DFT results

We ran vdW-DF-cx on LiPbSb (P4/nmm) and found that its computed lowest direct bandgap is 0.745 eV. We ran HSE06 on Mg2C3 (C2/m) and found that its lattice parameter a is 4.783 Å, its unit-cell parameter b is 4.665 Å, its cell length c is 5.008 Å, its mass per unit volume is 2.598 g/cm³, its mean nearest-neighbour distance is 1.684 Å and its angle β between the conventional lattice vectors a and c is 104.5 °. Experimentally, it has a = 4.831, b = 4.7 Å (synchrotron powder X-ray diffraction, on the paper's own axes) and a density of 2.58 g/cm³ (β, monoclinic).